DFT results

r2SCAN meta-GGA predicts that FeScI [F-43m] (no spin) has a D_calc of 6.97 g/cm³ and a cohesive energy of the solid of 3.13 eV/atom. In the lab, NaBrO3 (P213) shows a density of 3.34 g/cm³ (290.7 K). r2SCAN+rVV10 gives sodium bromate (NaBrO3) [P2_13, no. 198] a D_calc of 3.47 g/cm³ and a cohesive energy of the solid of 2.89 eV/atom. r2SCAN meta-GGA predicts that Hf2TaBe2Ge2 [Immm] has a total magnetic moment per atom of 0.00 μB per atom. r2SCAN meta-GGA predicts that CsCo2As2 [I4/mmm, no. 139] has a room-temperature resistivity of 21.9 μΩ-cm. r2SCAN+rVV10 gives Cs3AlBi2 [P2_1/c, no. 14] a ΔEf of -0.48 eV/atom. PBEsol, with HSE06's band energies predicts that CuAu-ordered CuAlSe2 [P-4m2] (carriers: electrons) has an electron mobility along the highest-mobility axis (full matrix elements) of 1100 cm² V⁻¹ s⁻¹, an in-plane (basal) mobility of electrons in a uniaxial crystal of 1100 cm² V⁻¹ s⁻¹, a mobility of electrons along the unique axis c of a uniaxial crystal of 1100 cm² V⁻¹ s⁻¹, a weighted electron mobility μ(m*_DOS/me)^(3/2) of 82 cm² V⁻¹ s⁻¹, a τm (electrons) of 120 fs and a magnitude of the Seebeck coefficient at an electron concentration of 10¹⁸ cm⁻³ in that model of 230 μV/K. r2SCAN meta-GGA gives NbGa3 [I4/mmm, no. 139] a modulus of rigidity (G) of 98 GPa and a modulus of elasticity in tension of 238 GPa. r2SCAN+rVV10 predicts that ThHf3Zr4TeS23 [Pm] has a ΔEf of -1.41 eV/atom. r2SCAN meta-GGA predicts that Ti4PdB6 [P-6m2, no. 187] has a ΔEf of -0.97 eV/atom. When ZnGa2O4 (Fd-3m) is measured, the thermal conductivity is 22.1 W/(m K) (spinel, single crystal, 298 K). HSE06 hybrid DFT gives spinel zinc gallate [Fd-3m, no. 227] (temperature: 300) a lattice thermal conductivity (LTC) along the highest-LTC direction, HSE06-BTE, 300 K of 23.40 W m-1 K-1, a HSE06-BTE average κ_lat at 300 K with no isotope scattering of 23.84 W m-1 K-1, a relative contribution of four-phonon processes to the scattering of heat-carrying modes at 300 K, from the Boltzmann transport equation with HSE06 of 3.7 %, a Λ at κ_cum/κL = 0.5 (HSE06 phonon BTE, 300 K) of 182.5 nm, a lattice contribution to the a-axis thermal conductivity at 300 K (HSE06 + BTE) of 23.40 W m-1 K-1 and a bb component of the lattice thermal conductivity tensor at 300 K (BTE with HSE06 force constants) of 23.40 W m-1 K-1. r2SCAN+rVV10 predicts that YAl3N4 [Cm] has a total magnetic moment per atom of 0.00 μB per atom. rev-vdW-DF2 predicts that InC3Te [P-6m2, no. 187] has a D_calc of 4.56 g/cm³ and a decomposition energy (negative if stable) of 14 meV per atom. r2SCAN meta-GGA predicts that CsLaSiO4 [P2_1/c, no. 14] has a ΔEf of -3.07 eV/atom. When VO2 (P21/c) is measured, the thermal conductivity is 3.5 W/(m K) (polycrystal, 99% dense, 295 K, laser flash). Boltzmann equation in PET-OMat, on a structure that the potential relaxed and DFT didn't gives VO2 [Pnma] (temperature: 300) an off-diagonal fraction κOD/κL at 300 K (phonon Boltzmann transport, MLFF) of 3.98 %, a 4-phonon scattering normalised by total scattering for heat-transporting modes at 300 K (phonon Boltzmann equation, MLFF) of 5.0 %, a thermal-conductivity-weighted median phonon mean free path at 300 K from the BTE with a machine-learning interatomic potential of 36.6 nm, a κL along a at 300 K (MLIP, BTE) of 8.00 W m-1 K-1, a b-axis lattice thermal conductivity at 300 K (machine-learned interatomic potential, phonon BTE) of 9.25 W m-1 K-1 and a lattice thermal conductivity κL in the c direction at 300 K from the phonon BTE with a machine learning interatomic potential of 15.62 W m-1 K-1. a fit to the RPA's screening (on r2SCAN's bands) gives HgBe5I12 [I222, no. 23] an inverse screening length of 1.12 Å⁻¹. r2SCAN+U gives a (001) slab of MnTiGeO5 [Pnma, no. 62] an E_surf of 0.68 J/m2. r2SCAN meta-GGA gives B2 W0.5Mo0.5 a ΔEf of -0.01 eV/atom. r2SCAN meta-GGA gives SiBC2 [P-4m2, no. 115] a volume per atom of 8.5 A^3/atom. r2SCAN+U predicts that Lu2Ni2O7 [Fd-3m, no. 227] has a ΔEf of -2.22 eV/atom. r2SCAN+rVV10 predicts that full-Heusler ScPd2Sn has a D_calc of 9.05 g/cm³, a cohesive energy of the solid of 5.05 eV/atom and an electronic DOS g(EF) of 0.417 per eV per atom. r2SCAN+rVV10 predicts that Cu3Au3Ta2Te8 [R3m, no. 160] (temperature: 300) has a κL,c(300 K) from DFT (r2SCAN) + phonon BTE of 2.02 W m-1 K-1. r2SCAN+rVV10 gives Zn2InPSe2 [P3m1, no. 156] an incompressibility of 67 GPa. r2SCAN meta-GGA gives zavaritskite (BiOF) [P4/nmm] an ion-clamped dielectric constant of 4.59. As measured, MgO (periclase, Fm-3m) has a formation enthalpy of -601.7 kJ/mol (298 K, coarse crystals). r2SCAN0 gives wurtzite MgO [P63mc] a ΔEf of -2.89 eV/atom.